NbAsP in No. 8 (under an applied pressure of 4 GPa) was studied in PBEsol, where its unit-cell parameter a equals 9.043 Å, its lattice parameter b equals 3.272 Å, its c-axis length equals 13.28 Å, its theoretical density equals 6.775 g/cm³, its mean NN distance equals 2.493 Å and its shortest center-to-vertex distance in the Nb coordination polyhedron equals 2.534 Å.
SnNi3TeO8 in No. 43 was studied in PBE+U, where its unit-cell parameter a equals 5.400 Å, its lattice parameter b equals 10.22 Å and its c-axis length equals 22.75 Å.
ZnMg2O3 in No. 164 (ε_biax = +1% in the (11-20) plane) was studied in PBEsol, where its unit-cell parameter a equals 3.015 Å, its c-axis length equals 7.381 Å, its theoretical density equals 4.666 g/cm³, its mean NN distance equals 2.112 Å, its shortest center-to-vertex distance in the Mg coordination polyhedron equals 2.103 Å and its d_max from Mg to its first coordination shell equals 2.135 Å.
AlRhLi2 in No. 216 was studied in r2SCAN, where its unit-cell parameter a equals 5.956 Å, its theoretical density equals 4.521 g/cm³, its mean NN distance equals 2.579 Å, its shortest center-to-vertex distance in the Li coordination polyhedron equals 2.579 Å and its d_max from Li to its first coordination shell equals 2.579 Å. In experiments on it, a = 6.011 Å (diffraction).
Within PBEsol, VPtGeSi in No. 6 (ε_biax = -1.5% in the (001) plane) is found to have a unit-cell parameter a of 5.628 Å, a lattice parameter b of 3.212 Å, a c-axis length of 6.494 Å, a theoretical density of 9.812 g/cm³, a mean NN distance of 2.456 Å and a shortest center-to-vertex distance in the Pt coordination polyhedron of 2.364 Å.
InSc3YN5 in No. 160 was studied in PBE, where its unit-cell parameter a equals 3.286 Å, its c-axis length equals 39.89 Å, its theoretical density equals 5.457 g/cm³ and its mean NN distance equals 2.296 Å.
Al7Cu3Co4 in No. 156 (uniaxial strain ε = +0.8% along [11-20]) was studied in PBE, where its unit-cell parameter a equals 2.748 Å, its c-axis length equals 28.19 Å, its theoretical density equals 5.509 g/cm³, its mean NN distance equals 2.470 Å, its shortest center-to-vertex distance in the Al coordination polyhedron equals 2.428 Å and its d_max from Al to its first coordination shell equals 2.856 Å.
GaNiAgF6 in No. 163 was studied in PBE+U, where its unit-cell parameter a equals 5.426 Å and its c-axis length equals 8.934 Å.
Within PBE, Zn3Mn2Ba in No. 63 is found to have a unit-cell parameter a of 10.92 Å, a lattice parameter b of 8.507 Å and a c-axis length of 5.309 Å.
Cr2CdSe4 spinel (uniaxial strain ε = +1% along [111]) was studied in PBE, where its unit-cell parameter a equals 10.88 Å, its theoretical density equals 5.487 g/cm³, its mean NN distance equals 2.573 Å, its shortest center-to-vertex distance in the Se coordination polyhedron equals 2.557 Å, its d_max from Se to its first coordination shell equals 2.658 Å and its average strain perpendicular to the loading direction equals -0.284 %. In the lab, unstrained Cr2CdSe4 (spinel, Fd-3m) shows a = 10.721 Å and a density of 5.702 g/cm³ (X-ray density).
Within rev-vdW-DF2, ordered W0.75Mo0.25Se2 in No. 187 is found to have a unit-cell parameter a of 3.302 Å, a c-axis length of 26.15 Å, a theoretical density of 8.600 g/cm³, a mean NN distance of 2.544 Å, a shortest center-to-vertex distance in the W coordination polyhedron of 2.546 Å and a d_max from W to its first coordination shell of 2.546 Å.
Within PBEsol, Na3SbAs2Cl2 in Fmm2 (at 1.5 GPa) is found to have a unit-cell parameter a of 9.057 Å, a lattice parameter b of 11.71 Å, a c-axis length of 6.752 Å, a theoretical density of 3.817 g/cm³, a mean NN distance of 2.750 Å and a shortest center-to-vertex distance in the Na coordination polyhedron of 2.787 Å.